[GGA-PBEsol] Pb [#225]: volume = 30.1 A^3/atom; vs experimental value: volume = 30.32 Å³/atom (diffraction)
[vdW-DF-cx] CsHoZnTe3 [#63]: volume = 34.7 A^3/atom; vs experimental value: volume = 35.31 Å³/atom (153 K, diffraction)
[B3LYP] rhombohedral perovskite LaAlO3: volume = 11.2 A^3/atom; vs experimental value: volume = 11.05 Å³/atom (diffraction)
[r²SCAN+D4] cubic TiBr4: volume = 35.4 A^3/atom; vs experimental value: volume = 35.67 Å³/atom (diffraction)
[PBE+D3] Cr3Ir [Pm-3n]: volume = 12.3 A^3/atom; vs experimental value: volume = 12.85 Å³/atom (diffraction)
[HSE06] rhombohedral GaF3: volume = 12.2 A^3/atom; vs experimental value: volume = 11.77 Å³/atom (293 K, diffraction)
[GGA-PBEsol] Na2CdGe2Se6 [Cc]: volume = 27.2 A^3/atom; vs experimental value: volume = 27.11 Å³/atom (296 K, diffraction)
[GGA-PBE] Tl-2212 (Tl2Ba2CaCu2O8): volume = 15.3 A^3/atom; vs experimental value: volume = 14.52 Å³/atom (diffraction)
[HSE06] Mo5Ge3 [#193]: volume = 15.1 A^3/atom
[HSE06] cubic BaTiO3 [#221]: volume = 12.6 A^3/atom; vs experimental value: volume = 12.86 Å³/atom (diffraction)
[optB86b-vdW] ICl [#14]: volume = 33.2 A^3/atom; vs experimental value: volume = 35.72 Å³/atom (diffraction)
[PBE+D3] rhombohedral BiI3: volume = 42.2 A^3/atom; vs experimental value: volume = 42.23 Å³/atom (diffraction)
[revPBE+D3] B2 YRh [Pm-3m]: volume = 19.2 A^3/atom; vs experimental value: volume = 19.77 Å³/atom (diffraction)
[HSE06] cubic Laves phase LaRu2: volume = 18.9 A^3/atom; vs experimental value: volume = 19.10 Å³/atom (diffraction)
[HSE06] rock-salt AgF [Fm-3m]: volume = 15.6 A^3/atom; vs experimental value: volume = 14.89 Å³/atom (diffraction)
[HSE06+D3] B20 CoSi [P213]: volume = 10.5 A^3/atom